{"compound": "CuInS2", "space_group": "C2/m", "measured": "CuInS2 (roquesite, I-42d): density 4.78 g/cm³ (calculated from cell, X-ray cell)", "method": "PBE", "lattice constant a [Å]": 6.630, "lattice constant b [Å]": 3.663, "lattice constant c [Å]": 6.529, "density [g/cm³]": 5.506, "mean distance to the nearest neighbour [Å]": 2.517, "β of the conventional cell [°]": 112.7}
{"compound": "MnFe2", "space_group": "Cmme", "system": "(100) in-plane biaxial strain of +0.8%", "method": "PBEsol", "lattice constant a [Å]": 2.744, "lattice constant b [Å]": 3.952, "lattice constant c [Å]": 11.96, "density [g/cm³]": 8.531, "mean distance to the nearest neighbour [Å]": 2.394, "shortest distance from Fe to its first shell of neighbours [Å]": 2.406}
{"compound": "ZrVMn", "space_group": "Imma", "method": "PBE", "lattice constant a [Å]": 5.061, "lattice constant b [Å]": 5.179, "lattice constant c [Å]": 7.058, "density [g/cm³]": 7.076, "mean distance to the nearest neighbour [Å]": 2.655, "shortest distance from Mn to its first shell of neighbours [Å]": 2.528}
{"compound": "ordered BaZr0.5Ti0.5Se3", "space_group": "Pmm2", "system": "6 GPa", "method": "PBE", "lattice constant a [Å]": 5.036, "lattice constant b [Å]": 9.979, "lattice constant c [Å]": 5.084, "density [g/cm³]": 5.769, "mean distance to the nearest neighbour [Å]": 2.665, "shortest distance from Zr to its first shell of neighbours [Å]": 2.481}
{"compound": "tetragonal PbTiO3", "measured": "a = 3.904, c = 4.152 Å (tetragonal perovskite, 300 K), density 7.78 g/cm³ (ceramic)", "method": "rev-vdW-DF2", "lattice constant a [Å]": 3.901, "density [g/cm³]": 7.859, "mean distance to the nearest neighbour [Å]": 2.013}
{"compound": "Ni2GeSi", "space_group": "Pmc21", "system": "+2% uniaxial strain along [001]", "method": "PBE", "lattice constant a [Å]": 3.378, "lattice constant b [Å]": 5.734, "lattice constant c [Å]": 5.399, "density [g/cm³]": 6.926, "mean distance to the nearest neighbour [Å]": 2.327, "shortest distance from Si to its first shell of neighbours [Å]": 2.299}
{"compound": "Sc3Co6Ga5", "space_group": "Pmmn", "method": "PBE", "lattice constant a [Å]": 4.032, "lattice constant b [Å]": 10.99, "lattice constant c [Å]": 9.059}
{"compound": "Co4SnP", "space_group": "P-6m2", "system": "at 16 GPa", "method": "PBE", "lattice constant a [Å]": 3.972, "lattice constant c [Å]": 4.964, "density [g/cm³]": 9.439, "mean distance to the nearest neighbour [Å]": 2.315, "shortest distance from Sn to its first shell of neighbours [Å]": 2.293, "longest distance from Sn to its first shell of neighbours [Å]": 2.637}
{"compound": "alpha-NaVO3", "space_group": "C2/c", "measured": "a = 10.543, b = 9.458, c = 5.876 Å (powder XRD, on the paper's own axes), density 2.91 g/cm³ (α, monoclinic, single crystal, calculated from measured cell, X-ray density)", "method": "PBEsol", "lattice constant a [Å]": 10.65, "lattice constant b [Å]": 9.540, "lattice constant c [Å]": 5.898, "density [g/cm³]": 2.873, "mean distance to the nearest neighbour [Å]": 1.815, "β of the conventional cell [°]": 109.8}
{"compound": "TiMo2Si2C5", "space_group": "R3m", "system": "ε_[1-100] = +3%, uniaxial", "method": "PBE", "lattice constant a [Å]": 3.243, "lattice constant c [Å]": 40.58, "density [g/cm³]": 4.894, "mean distance to the nearest neighbour [Å]": 1.950, "shortest distance from Ti to its first shell of neighbours [Å]": 1.987, "longest distance from Ti to its first shell of neighbours [Å]": 2.119}
{"compound": "HfMoSe4", "space_group": "P-3m1", "system": "(0001) in-plane biaxial strain of -0.75%", "method": "PBE+D3(BJ)", "lattice constant a [Å]": 3.430, "lattice constant c [Å]": 25.41, "density [g/cm³]": 7.572, "mean distance to the nearest neighbour [Å]": 2.597, "shortest distance from Mo to its first shell of neighbours [Å]": 2.558, "longest distance from Mo to its first shell of neighbours [Å]": 2.561}
{"compound": "GdNdPb9", "space_group": "Pmmn", "method": "PBE+U", "lattice constant a [Å]": 4.913, "lattice constant b [Å]": 10.72, "lattice constant c [Å]": 13.71}